First-principles data

r2SCAN predicts that Ti2NbO3 (P4/mmm) has a max. atomic moment of 0.08 Bohr magnetons, a μ_0M of 0.05 T, an absolute value of the spin polarization at E_F of 9 % and an energy gain of the FM state over the most stable alternative spin configuration of 0.6 meV per magnetic atom.
r2SCAN gives LuWO2 (Fm-3m) a max. atomic moment of 0.50 Bohr magnetons, a μ_0M of 0.20 T, an absolute value of the spin polarization at E_F of 54 % and an energy gain of the FM state over the most stable alternative spin configuration of 29 meV per magnetic atom.
r²SCAN+U predicts that CsO2 (Pnma) has a max. atomic moment of 0.32 Bohr magnetons, a μ_0M of 0.16 T and an energy gain of the FM state over the most stable alternative spin configuration of 4.5 meV per magnetic atom.
r2SCAN predicts that YbSbO4 (I41/amd) has a max. atomic moment of 0.96 Bohr magnetons and a μ_0M of 0.14 T.
r²SCAN+rVV10 predicts that CsFeSbAs (I4/mmm) has a max. atomic moment of 2.94 Bohr magnetons, a μ_0M of 0.00 T, an absolute value of the spin polarization at E_F of 0.0 % and an energy gain of the FM state over the most stable alternative spin configuration of -361 meV per magnetic atom.
r2SCAN gives U4BeSi3 (Pmm2) a max. atomic moment of 1.28 Bohr magnetons, a μ_0M of 0.00 T, an absolute value of the spin polarization at E_F of 0.0 % and an energy gain of the FM state over the most stable alternative spin configuration of -33 meV per magnetic atom.
r2SCAN gives MnPtO4 (P2/m) a max. atomic moment of 2.43 Bohr magnetons, a μ_0M of 0.00 T and an energy gain of the FM state over the most stable alternative spin configuration of -9 meV per magnetic atom.
r²SCAN+U predicts that titanium trifluoride (I4_1) has a max. atomic moment of 0.71 Bohr magnetons, a μ_0M of 0.00 T and an energy gain of the FM state over the most stable alternative spin configuration of -1 meV per magnetic atom.
r²SCAN+U gives Cs2CrF6 (Fm-3m) (remark: the magnetic order is undecided) a max. atomic moment of 1.63 Bohr magnetons, a μ_0M of 0.13 T and an energy gain of the FM state over the most stable alternative spin configuration of 0.0 meV per magnetic atom.
r2SCAN gives Ca3CuOsO6 (R-3c) a max. atomic moment of 1.26 Bohr magnetons, a μ_0M of 0.00 T and an energy gain of the FM state over the most stable alternative spin configuration of -26.8 meV per magnetic atom.
r²SCAN+rVV10 gives ReMn2CuH6 (Fm-3m) a max. atomic moment of 4.14 Bohr magnetons, a μ_0M of 0.00 T and an energy gain of the FM state over the most stable alternative spin configuration of -204 meV per magnetic atom.
PBE predicts that LaMnSbO (P4/nmm) has a max. atomic moment of 3.61 Bohr magnetons, a μ_0M of 0.00 T and an energy gain of the FM state over the most stable alternative spin configuration of -357 meV per magnetic atom. Experimentally, LaMnSbO (P4/nmm) has an ordered moment of 3.45 μB (for Mn, 1.5 K, neutron powder diffraction).
r2SCAN gives PbCu(OH)4·H2O (P1) a max. atomic moment of 0.67 Bohr magnetons, a μ_0M of 0.00 T and an energy gain of the FM state over the most stable alternative spin configuration of -1 meV per magnetic atom.
r2SCAN gives Mn2Ni2GeAs (P-4m2) a max. atomic moment of 3.63 Bohr magnetons, a μ_0M of 0.97 T, an absolute value of the spin polarization at E_F of 44 % and an energy gain of the FM state over the most stable alternative spin configuration of 170 meV per magnetic atom.
r2SCAN predicts that Hf2Ni2IrPt3 (Cmmm) has a max. atomic moment of 0.23 Bohr magnetons, a μ_0M of 0.05 T, an absolute value of the spin polarization at E_F of 61 % and an energy gain of the FM state over the most stable alternative spin configuration of 6 meV per magnetic atom.
r²SCAN+rVV10 gives EuHgGeSe4 (Ama2) a max. atomic moment of 6.84 Bohr magnetons, a μ_0M of 0.00 T and an energy gain of the FM state over the most stable alternative spin configuration of -3 meV per magnetic atom.